According to HSE06+D3, tetragonal GeO2 has a formation energy of -1.8 eV/atom. In the lab, GeO2 (P42/mnm) shows a formation enthalpy of -580.1 kJ/mol (298.15 K).

At the revTPSS level, D022 TaAl3 [I4/mmm] shows a formation energy of -0.3 eV/atom. Experimentally, TaAl3 (I4/mmm) has a formation enthalpy of -26.1 kcal/mol, or -0.283 eV/atom (298 K).

According to PBE, theta-CuAl2 has a formation energy of -0.2 eV/atom. As measured, it has a formation enthalpy of -9.75 kcal/mol (298 K).

According to r²SCAN+D4, argyrodite-type Ag7AsS6 has a formation energy of -0.2 eV/atom. Experiment gives it a formation enthalpy of -201.9 kJ/mol (powder, 298 K, EMF with solid electrolyte).